Computed values

Cu2Sb-type MnGeAl (P4/nmm)
functional: HSE12
calculated band gap: 0.00 eV
experiment: band gap 0 eV (metallic, no gap)

YScInN3 (I4mm), +1.6% biaxial strain in the (001) plane, other dimensions held
functional: r²SCAN
mean NN distance: 2.277 Å
shortest Sc nearest-neighbour distance: 2.238 Å
first-shell Sc bond distance (max.): 2.395 Å

B8As7P (P3m1)
functional: PET-MAD-S 1.6 (machine-learned potential)
lattice thermal conductivity at 300 K, averaged over x, y and z: 286.7 W/m-K
lattice thermal conductivity perpendicular to the c axis at 300 K: 280.6 W/m-K
lattice thermal conductivity in the c direction at 300 K: 299.0 W/m-K
κ_l,avg (300 K, no isotope scattering): 300.9 W/m-K

GeSi3 (P3m1), at 8 GPa
functional: Tersoff (force field)
cell volume per atom: 19.2 Å³/atom